DFT results

According to OFR2, intermetallic Ta$_{5}$Fe$_{4}$Co (space group P4/mmm) has a N(E) within ~0.2 eV of E$_{F}$ of 0.695 states/eV per atom, a spin polarization near the Fermi level of 65.37 % and a maximum local spin moment of 1.379 μ_B.
At the DFT (PBEsol) level, UPb (space group I41/amd) shows a N(E) within ~0.2 eV of E$_{F}$ of 2.414 states/eV per atom, an avg. Fermi velocity v$_{F}$ of 1.536 10⁵ m/s, a spin polarization near the Fermi level of 66.41 % and a maximum local spin moment of 2.365 μ_B.
At the r²SCAN+rVV10 level, intermetallic Ni$_{5}$Pd (space group P4/mmm) (spin polarization neglected) shows a N(E) within ~0.2 eV of E$_{F}$ of 2.402 states/eV per atom and an energy with respect to the ferromagnetically initialized state of 121.3 meV per Ni atom.
At the DFT (r2SCAN) level, RhCo2Ni (space group Pmm2) shows a N(E) within ~0.2 eV of E$_{F}$ of 0.636 states/eV per atom, an avg. Fermi velocity v$_{F}$ of 3.836 10⁵ m/s, a spin polarization near the Fermi level of -48.64 % and a maximum local spin moment of 2.004 μ_B.
According to vdW-DF2, SbB2NAs2 (space group Imm2) has a N(E) within ~0.2 eV of E$_{F}$ of 0.241 states/eV per atom.
At the BEEF-vdW level, Ta7Ni (space group Im-3m) shows a N(E) within ~0.2 eV of E$_{F}$ of 1.139 states/eV per atom, a Hill-averaged shear modulus G$_{H}$ of 54.88 GPa, a Young's modulus (Voigt–Reuss–Hill average) of 150.5 GPa, a stiffness matrix element C11 of 261.8 GPa, a stiffness matrix element C12 of 160.1 GPa and a stiffness matrix element C44 of 57.76 GPa.
At the DFT-LDA level, intermetallic TiCo (space group Pm$\bar{3}$m) (remark: not the ground state) shows a N(E) within ~0.2 eV of E$_{F}$ of 1.326 states/eV per atom, an avg. Fermi velocity v$_{F}$ of 3.258 10⁵ m/s and a maximum local spin moment of 0.000 μ_B.
At the DFT (r2SCAN) level, intermetallic CuIn$_{5}$ (space group P4/mmm) (-4.5% isotropic strain within the (100) plane) shows a N(E) within ~0.2 eV of E$_{F}$ of 0.399 states/eV per atom and a mean in-plane normal stress in the tension-positive convention of -2.378 GPa.
At the DFT (PBEsol) level, the gold indium antimonide Au$_{6}$InSb (space group Pmm2) (uniaxial [100] strain of +3%) (remark: doubtful: the k-mesh, or the interpolation on it, may be too coarse) shows a N(E) within ~0.2 eV of E$_{F}$ of 0.298 states/eV per atom.
At the vdW-DF3-opt1 level, intermetallic Al$_{5}$WCo$_{4}$ (space group P4/mmm) shows a N(E) within ~0.2 eV of E$_{F}$ of 0.517 states/eV per atom.
At the TPSS level, intermetallic Ti$_{6}$MoFe (space group I4/mmm) shows a N(E) within ~0.2 eV of E$_{F}$ of 1.337 states/eV per atom.
At the DFT (r2SCAN) level, intermetallic CoNi$_{3}$Cu$_{2}$ (space group P3m1) (uniaxial [11$\bar{2}$0] strain of -1.2%) shows a N(E) within ~0.2 eV of E$_{F}$ of 0.838 states/eV per atom, a spin polarization near the Fermi level of -63.88 % and a maximum local spin moment of 1.914 μ_B.
At the r²SCAN+SOC level, ScRhSnAl4 (space group P4/mmm) (-1% biaxial strain in the (100) plane) shows a N(E) within ~0.2 eV of E$_{F}$ of 0.296 states/eV per atom.
According to SCAN+rVV10, MnCu2B4 (space group Immm) has a N(E) within ~0.2 eV of E$_{F}$ of 0.244 states/eV per atom, a spin polarization near the Fermi level of 18.12 % and a maximum local spin moment of 2.704 μ_B.
According to DFT (r2SCAN), A15 V3Au (space group Pm-3n) (-2% uniaxial strain along [110]) has a N(E) within ~0.2 eV of E$_{F}$ of 1.582 states/eV per atom, an E$_{strained}$ − E$_{unstrained}$ of 3.351 meV/atom and a uniaxial tensile stress (negative in compression) of -3.780 GPa.
At the hybrid DFT (HSE06) level, the scandium indium sulfide Sc$_{4}$In$_{3}$S (space group Cmmm) shows a N(E) within ~0.2 eV of E$_{F}$ of 0.428 states/eV per atom.
At the r²SCAN+SOC level, the zirconium tungsten nitride Zr$_{2}$W$_{2}$N$_{3}$ (space group C2/m) (uniaxial [100] strain of +1.6%) shows a N(E) within ~0.2 eV of E$_{F}$ of 0.244 states/eV per atom.
At the DFT (PBEsol) level, intermetallic CoNi (space group Pm$\bar{3}$m) shows a N(E) within ~0.2 eV of E$_{F}$ of 1.746 states/eV per atom, an avg. Fermi velocity v$_{F}$ of 2.073 10⁵ m/s, a spin polarization near the Fermi level of -84.04 %, a maximum local spin moment of 1.693 μ_B and a total-energy difference E − E_P4/nmm of 175.1 meV/atom. When CoNi (alloy, Fm-3m) is measured, the ordered moment is 1.8 μB (for Co, neutron diffuse scattering).
At the r²SCAN+SOC level, intermetallic LuAl$_{2}$ (space group P6/mmm) shows a N(E) within ~0.2 eV of E$_{F}$ of 0.339 states/eV per atom and an avg. Fermi velocity v$_{F}$ of 6.767 10⁵ m/s.
According to MGGAC, TiW2Mn (space group P4/nmm) (+2.4% biaxial strain in the (001) plane, other dimensions held) has a N(E) within ~0.2 eV of E$_{F}$ of 0.525 states/eV per atom.
According to DFT (PBEsol), the rubidium potassium indium antimonide Rb$_{2}$KIn$_{3}$Sb$_{2}$ (space group R$\bar{3}$m) has a N(E) within ~0.2 eV of E$_{F}$ of 0.768 states/eV per atom.
At the AM05 level, the scandium tin germanide Sc$_{4}$Sn$_{3}$Ge (space group Pmm2) shows a N(E) within ~0.2 eV of E$_{F}$ of 0.585 states/eV per atom.
At the hybrid DFT (HSE06) level, intermetallic YPtMn (space group Pmma) (at the lattice parameters of YNiMn) shows a N(E) within ~0.2 eV of E$_{F}$ of 0.472 states/eV per atom.
At the WC level, the rubidium silver nickel fluoride Rb$_{2}$AgNiF$_{6}$ (space group Fm$\bar{3}$m) shows a N(E) within ~0.2 eV of E$_{F}$ of 0.147 states/eV per atom, a spin polarization near the Fermi level of 99.14 % and a maximum local spin moment of 1.068 μ_B.
At the r²SCAN+SOC level, Ti5In3 (space group Cmmm) shows a N(E) within ~0.2 eV of E$_{F}$ of 1.098 states/eV per atom.
According to DFT (PBEsol), Pb$_{2}$CGe (space group R3m) (uniaxial [0001] strain of -0.75%) has a N(E) within ~0.2 eV of E$_{F}$ of 0.242 states/eV per atom, an avg. Fermi velocity v$_{F}$ of 5.613 10⁵ m/s, an E$_{strained}$ − E$_{unstrained}$ of 0.366 meV/atom and a uniaxial tensile stress (negative in compression) of -0.685 GPa.
At the SG4 level, ZnGe3C2 (space group P3m1) (remark: doubtful) shows a N(E) within ~0.2 eV of E$_{F}$ of 0.332 states/eV per atom.
At the r²SCAN-L level, MnFe2PtPd2 (space group C2/m) (on the lattice of MnFe2PtNi2) shows a N(E) within ~0.2 eV of E$_{F}$ of 0.633 states/eV per atom, a spin polarization near the Fermi level of -13.19 % and a maximum local spin moment of 3.443 μ_B.
According to WC, AlB4NSb4 (space group R3m) (at 5 GPa) has a N(E) within ~0.2 eV of E$_{F}$ of 0.261 states/eV per atom.
At the DFT (PBEsol) level, intermetallic La$_{3}$IrNi$_{2}$Pb$_{3}$ (space group P$\bar{6}$2m) (-0.75% isotropic strain within the (0001) plane) shows a N(E) within ~0.2 eV of E$_{F}$ of 0.495 states/eV per atom, an E$_{strained}$ − E$_{unstrained}$ of 0.959 meV/atom and a mean in-plane normal stress in the tension-positive convention of -0.941 GPa.
At the r²SCAN+rVV10 level, the niobium selenide Nb$_{5}$Se$_{2}$ (space group I4/mmm) (remark: doubtful) shows a N(E) within ~0.2 eV of E$_{F}$ of 0.685 states/eV per atom.
According to PBEsol+U, intermetallic ScNi$_{4}$In (space group F$\bar{4}$3m) has a N(E) within ~0.2 eV of E$_{F}$ of 0.739 states/eV per atom.